At the hybrid DFT (HSE06) level, HCoO2 in R-3m shows a calculated band-gap energy of 4.1 eV.
According to MS-PBEl, a (100)-oriented surface of Pt<sub>3</sub>Pd<sub>7</sub> in No. 12 (6.9 Å film) has a calculated band-gap energy of 0.0 eV.
At the DFT (r2SCAN) level, a (001)-oriented surface of Cu<sub>2</sub>ZrTe<sub>3</sub> in No. 12 (14.3 Å film) shows a calculated band-gap energy of 0.0 eV.
According to hybrid DFT (HSE06), Ba2AuP in Fm-3m has a calculated band-gap energy of 1.0 eV.
According to hybrid DFT (HSE06), beta-KBH<sub>4</sub> has a calculated band-gap energy of 7.4 eV.
According to r2SCAN+SOC, Sc<sub>5</sub>Au<sub>4</sub>In in No. 123 has a calculated band-gap energy of 0.0 eV.
At the r2SCAN+rVV10 level, the (001) surface of Au2Cu in I4/mmm (5.7 Å film) shows a calculated band-gap energy of 0.0 eV.
According to hybrid DFT (HSE06), Ag<sub>3</sub>Zn<sub>4</sub>Al<sub>4</sub> in No. 2 has a calculated band-gap energy of 0.0 eV.
At the hybrid DFT (HSE06) level, LaRh<sub>2</sub>Pt<sub>3</sub> in No. 65 shows a calculated band-gap energy of 0.0 eV.
At the hybrid DFT (HSE06) level, the (010) surface of MgHgSe2 in Cm (8.6 Å film) shows a calculated band-gap energy of 2.3 eV.
According to DFT (LDA), the (11-20) surface of CdZn2STe2 in P3m1 (8.5 Å film) has a calculated band-gap energy of 1.5 eV.
At the hybrid DFT (HSE06) level, YNiO3 in Pnma shows a calculated band-gap energy of 0.0 eV.
According to DFT (r2SCAN), a (110)-oriented surface of TaCo<sub>4</sub>Al<sub>5</sub> in No. 123 (4.0 Å film) has a calculated band-gap energy of 0.0 eV.
According to HISS, Pd2Au6Al in C2/m has a calculated band-gap energy of 0.0 eV.
According to HISS, a free-standing 2D crystal of SnSe in No. 11 (4 layers) (remark: doubtful: the cells may differ in a second way, such as a distortion that only some of them made, so their differences needn't come from the stated change) has a calculated band-gap energy of 1.1 eV. As measured, SnSe (alpha phase, Pnma) has a band gap of 1.4 eV (few layers, film, 6 layers, 4.2 K, scanning tunneling spectroscopy).
According to HISS, Sn<sub>3</sub>Pt<sub>2</sub>S<sub>10</sub> in No. 12 has a calculated band-gap energy of 2.4 eV.
At the MS2 level, InGaAlAsSb<sub>2</sub> in No. 1 shows a calculated band-gap energy of 0.7 eV.
According to HISS, HfZr4C5 in I4/mmm has a calculated band-gap energy of 0.0 eV.
According to DFT (PBEsol), a (100)-oriented surface of CsHO in No. 62 (8.8 Å film) has a calculated band-gap energy of 2.8 eV.
At the hybrid DFT (HSE06) level, a (100)-oriented surface of Rb<sub>2</sub>CdF<sub>2</sub>Cl<sub>2</sub> in No. 139 (6.9 Å film) shows a calculated band-gap energy of 4.9 eV.
According to hybrid DFT (HSE06), a (11-20)-oriented surface of RuNi<sub>2</sub>Cu<sub>2</sub> in No. 166 (6.4 Å film) has a calculated band-gap energy of 0.0 eV.
At the DFT (r2SCAN) level, the (100) surface of Cu5Ge in C2/m (3.8 Å film) shows a calculated band-gap energy of 0.0 eV.
At the hybrid DFT (HSE06) level, a (11-20)-oriented surface of Mg<sub>2</sub>RhSi in No. 194 (10.4 Å film) shows a calculated band-gap energy of 0.0 eV.
At the HISS level, the (001) surface of Ba3GeO in Pnma (3.7 Å film) shows a calculated band-gap energy of 0.2 eV. In experiments on Ba3GeO (Pnma), the optical gap is 0.58 eV (at an unstated temperature, by diffuse reflectance, on a polycrystal).
According to r2SCAN+rVV10, a (001)-oriented surface of K<sub>2</sub>NiF<sub>4</sub> in No. 139 (6.5 Å film) (remark: not the ground state) has a calculated band-gap energy of 2.5 eV.
According to DFT (r2SCAN), Sc3CuAl2 in P4/mmm has a calculated band-gap energy of 0.0 eV.
According to HISS+SOC, a (010)-oriented surface of Mg<sub>2</sub>Pb<sub>2</sub>Se<sub>3</sub>Te in No. 1 (8.3 Å film) has a calculated band-gap energy of 1.7 eV.
At the vdW-DF level, VTaC2 in C2/m shows a calculated band-gap energy of 0.0 eV.
According to hybrid DFT (HSE06), MoIr<sub>8</sub> in No. 139 has a calculated band-gap energy of 0.0 eV.
At the HSEsol level, a sheet of PbZnSeTe in P3m1 (3 layers) shows a calculated band-gap energy of 0.9 eV.
At the HSE12 level, a (110)-oriented surface of WMo<sub>9</sub> in No. 123 (4.4 Å film) shows a calculated band-gap energy of 0.0 eV.
According to HISS, the (100) surface of Hf2NiSi2 in P4/mbm (12.3 Å film) has a calculated band-gap energy of 0.0 eV.